DFT results

AlB2-type ZrB<sub>2</sub> (under uniaxial strain of -3% in the [1-100] direction) was studied in DFT-r2SCAN, where its average lateral strain equals 0.464 %.
Within SCAN, tetragonal perovskite BaTiO<sub>3</sub> (+5.4% [100]/[001] shear strain) is found to have a calculated lowest direct band-gap energy E<sub>dir</sub> of 2.792 eV. As measured, unstrained BaTiO3 (P4mm) has a smallest direct gap of 3.05 eV (298 K, optical absorption).
InTaF<sub>6</sub> (#148) was studied in DFT (LDA) (remark: doubtful), where its average electron effective mass equals 3.16 m0.
Within DFT (LDA), Se (#221) is found to have a bulk elastic modulus of 87 GPa. When Se (P3121) is measured, the bulk modulus is 9 GPa.
Within DFT-r2SCAN, Cd<sub>4</sub>Pd<sub>2</sub>GaAl (#187) (biaxial ε<sub>∥</sub> = +1.2%, (0001) plane) is found to have a N(E) within ~0.2 eV of E<sub>F</sub> of 0.225 states/eV per atom and an average in-plane normal stress (+ tensile, − compressive) of 2.299 GPa.
Within HISS, C4H5BrClN3 (P-1) (remark: doubtful) is found to have a m<sub>h</sub>* (harmonic average over directions) of 1.717 m0.
Within DFT-r2SCAN, ScIn<sub>2</sub>Al<sub>2</sub>N<sub>5</sub> (#160) (R3m chemical order, 30% hetero-pairs) is found to have a volume of 13.3 A^3/atom.
Within DFT-HSE06, La<sub>4</sub>SnTeSe<sub>2</sub> (#139) is found to have a calculated bandgap of 0.00 eV.
Within HLE16, C18H4Cl4As4S4 (P-1) (remark: doubtful) is found to have an average electron effective mass of 6.03 m0.
Ga<sub>4</sub>Y<sub>3</sub>N<sub>7</sub> (#160) was studied in DFT-PBEsol, where its average electron effective mass equals 0.29 m0.
PbZn2O3 (Immm) (at 5 GPa) was studied in DFT-HSE06, where its calculated bandgap equals 2.76 eV.
RbKSc<sub>2</sub>S<sub>4</sub> (#187) was studied in TM, where its m<sub>h</sub>* (harmonic average over directions) equals 0.599 m0.
Within DFT (LDA), CaH2 (Fm-3m) (+0.5% biaxial strain in the (001) plane) is found to have a volume of 12.5 A^3/atom. Experiment gives unstrained CaH2 (Pnma) a volume of 12.25 Å³/atom (150 K, diffraction).
Within SCAN+rVV10, C<sub>10</sub>H<sub>24</sub>Cu<sub>2</sub>N<sub>4</sub>O<sub>8</sub> (#2) (external pressure of 2 GPa) (remark: not the ground state) is found to have a net magnetization of 0.04 μ_B/atom.
Within r2SCAN+rVV10, Nb<sub>5</sub>Ge (#189) is found to have a volume of 17.6 A^3/atom.
Cs<sub>2</sub>CdGeTe<sub>4</sub> (#121) was studied in SCAN, where its average electron effective mass equals 0.45 m0.